First-principles data

InSe, sheet; HSE06@PBE; calculated energy gap: 2.20 eV
Pt5LiAg2 (I4/mmm), -3% biaxial strain in the (001) plane; r²SCAN; (001) out-of-plane strain: 3.561 %
AlAs2In3N2 (Pmm2); GGA-PBEsol; E_f: -0.07 eV per atom
La8Y2Sb2SeS3 (C2/m); LDA; density of states within about 0.4 eV of the Fermi energy: 1.007 states/eV per atom
YHf4Fe5 (P4/mmm); r²SCAN; reflectance at 589 nm: 49.89 %; n at 589 nm: 3.669; imaginary part of the refractive index at 589 nm: 2.736; n at 193 nm: 1.601; imaginary part of the refractive index at 193 nm: 2.802
Cs2RbS2Se2Ta (Fmm2); GGA-PBEsol; cell volume per atom: 36.4 Å³/atom
intermetallic Ti8Co (I4/mmm), at 12 GPa; SOGGA11; density of states within about 0.2 eV of the Fermi energy: 1.714 states/eV per atom
C6H18N8O6S2 (P-1), -1.2% biaxial strain in the (001) plane; HSE06+D3; cell volume per atom: 9.0 Å³/atom; vs expt.: unstrained C6H18N8O6S2 (P-1): volume 9.19 Å³/atom (100 K, diffraction)